Simulation summary

formula, symmetry, system, theory, remark, result, measured
Mo-Al-Cu compound MoAl2Cu, Pmmm, at the lattice parameters of MoPt2Cu, WC, -, density of states within about 0.2 eV of the Fermi level 0.641 states/eV per atom; mean Fermi velocity 4.363 10⁵ m/s, -
L10 CoPt, P4/mmm, uniaxial strain ε = -2.4% along [110], HSE06, -, density of states within about 0.2 eV of the Fermi level 0.393 states/eV per atom; spin polarisation near the Fermi level -44.53 %; largest spin moment on one atom 2.358 μB, "CoPt (P4/mmm): ordered moment = 1.7 μB (for Co, on a powder)"
Sc-Zr-In compound Sc2ZrIn, P4/mmm, "biaxially strained by +2% in the (001) plane, cell otherwise fixed", LDA, -, "density of states within about 0.2 eV of the Fermi level 0.998 states/eV per atom; mean Fermi velocity 2.797 10⁵ m/s; energy relative to the unstrained cell 8.636 meV/atom; mean in-plane stress, positive in tension 3.210 GPa", -
Cd-Zn-Ga-Al compound CdZnGaAl2, I4mm, -, r2SCAN-L, -, density of states within about 0.2 eV of the Fermi level 0.238 states/eV per atom, -
Mn-Co-Ga compound Mn2CoGa, F-43m, +3.6% (001) biaxial strain, PBEsol, doubtful, "density of states within about 0.2 eV of the Fermi level 0.360 states/eV per atom; mean Fermi velocity 1.658 10⁵ m/s; spin polarisation near the Fermi level 55.95 %; largest spin moment on one atom 2.725 μB; energy relative to the unstrained cell 21.08 meV/atom; mean in-plane stress, positive in tension 8.170 GPa", -
TaPd2Al, P4/mmm, "+2% biaxial strain in the (001) plane, other dimensions held", PBEsol, -, "density of states within about 0.2 eV of the Fermi level 0.636 states/eV per atom; mean Fermi velocity 5.225 10⁵ m/s; energy relative to the unstrained cell 15.05 meV/atom; mean in-plane stress, positive in tension 7.715 GPa", -
CdGeN2, R3m, at the lattice parameters of ZnGeN2, r2SCAN+rVV10, -, density of states within about 0.2 eV of the Fermi level 0.071 states/eV per atom, -
Zr-Pd-Zn compound Zr4PdZn, P4/mmm, -, r²SCAN, -, density of states within about 0.2 eV of the Fermi level 0.661 states/eV per atom, -
Pt-Cu-Al compound Pt2Cu3Al3, P-62m, -, optB88-vdW, -, density of states within about 0.2 eV of the Fermi level 0.276 states/eV per atom, -
ordered Ga0.6Al0.4Bi, I-4m2, -, r2SCAN+SOC, -, density of states within about 0.2 eV of the Fermi level 0.074 states/eV per atom, -
ordered Sn0.5Ge3.5C, I-4m2, +1% (100) biaxial strain, LDA, doubtful, density of states within about 0.2 eV of the Fermi level 0.172 states/eV per atom, -
NbRh5, Cmmm, +2.4% biaxial strain in the (001) plane, PBEsol, -, "density of states within about 0.2 eV of the Fermi level 0.891 states/eV per atom; energy relative to the unstrained cell 21.50 meV/atom; mean in-plane stress, positive in tension 9.631 GPa", -
hafnium tantalum nitride (HfTa2N), P4/nmm, -, HSE06, -, density of states within about 0.2 eV of the Fermi level 0.492 states/eV per atom, -
ordered Ba0.5Ca0.5N2, C2, "biaxially strained by -3% in the (001) plane, cell otherwise fixed", MS-PBEl, -, density of states within about 0.2 eV of the Fermi level 0.461 states/eV per atom, -
TiAg5, P4/mmm, -, LDA (VWN), -, density of states within about 0.2 eV of the Fermi level 0.700 states/eV per atom, -
rock-salt AsIn, Fm-3m, -, HISS, -, density of states within about 0.2 eV of the Fermi level 0.459 states/eV per atom; mean Fermi velocity 8.850 10⁵ m/s, -
L10 IrNb, -, -, PBEsol, -, density of states within about 0.2 eV of the Fermi level 0.804 states/eV per atom; mean Fermi velocity 6.222 10⁵ m/s, -
ordered Sn0.25Si0.75, Pmma, uniaxial strain ε = -3% along [001], PBEsol, -, "density of states within about 0.2 eV of the Fermi level 0.130 states/eV per atom; energy relative to the unstrained cell 4.855 meV/atom; uniaxial stress, positive in tension -2.233 GPa", -
Ca4AlAs, P4/mmm, -, HSE06, -, density of states within about 0.2 eV of the Fermi level 0.281 states/eV per atom, -
Zr-Pd compound ZrPd, P4/nmm, -, r²SCAN, -, density of states within about 0.2 eV of the Fermi level 0.767 states/eV per atom, -
BaCuGe3, I4mm, on the lattice of BaAuGe3, HSE12, -, density of states within about 0.2 eV of the Fermi level 0.187 states/eV per atom, -
Ta-V-W compound TaVW2, Imm2, -, TASK, -, density of states within about 0.2 eV of the Fermi level 0.765 states/eV per atom; mean Fermi velocity 5.013 10⁵ m/s, -
tantalum selenide (TaSe2), R-3m, sheared by +1.12% between the [1-100] and [11-20] axes, SOGGA, -, density of states within about 0.2 eV of the Fermi level 0.552 states/eV per atom; mean Fermi velocity 4.931 10⁵ m/s, -
indium aluminum arsenide (In2AlAs3), Cm, -, WC, -, density of states within about 0.2 eV of the Fermi level 0.390 states/eV per atom, -
Co-Ir-Ni compound Co5IrNi3, P31m, -, TASK, -, density of states within about 0.2 eV of the Fermi level 0.907 states/eV per atom; spin polarisation near the Fermi level -68.38 %; largest spin moment on one atom 1.953 μB, -
Nb-Ru-Co compound NbRuCo2, P4/mmm, -, r2SCAN+rVV10, -, density of states within about 0.2 eV of the Fermi level 0.929 states/eV per atom; mean Fermi velocity 3.483 10⁵ m/s, -
Cu-Ag compound CuAg3, Pm-3m, at the lattice parameters of PdAg3, rMS-RPBEl, -, density of states within about 0.2 eV of the Fermi level 0.276 states/eV per atom, -
Ag5Pd, P-62m, -, WC, -, density of states within about 0.2 eV of the Fermi level 0.293 states/eV per atom, -
GeSi3TaW, Amm2, -, LDA, -, density of states within about 0.2 eV of the Fermi level 0.244 states/eV per atom, -
Au-Cu-In compound AuCu2In, Pmmm, at the lattice parameters of AuAg2In, PBEsol, -, "density of states within about 0.2 eV of the Fermi level 0.317 states/eV per atom; mean Fermi velocity 11.03 10⁵ m/s; Drude plasma energy (mean over directions) 8.121 eV; resistivity times mean free path, ρλ (mean over directions) 8.892 10⁻¹⁶ Ω m²", -
ordered HgS0.25Te0.75, R3m, at the lattice parameters of Cd4STe3, PBEsol, -, density of states within about 0.2 eV of the Fermi level 0.061 states/eV per atom, -
Mg-Hf-Sn compound MgHf2Sn, P4/mmm, -, vdW-DF-C09, -, density of states within about 0.2 eV of the Fermi level 0.778 states/eV per atom; mean Fermi velocity 4.372 10⁵ m/s, -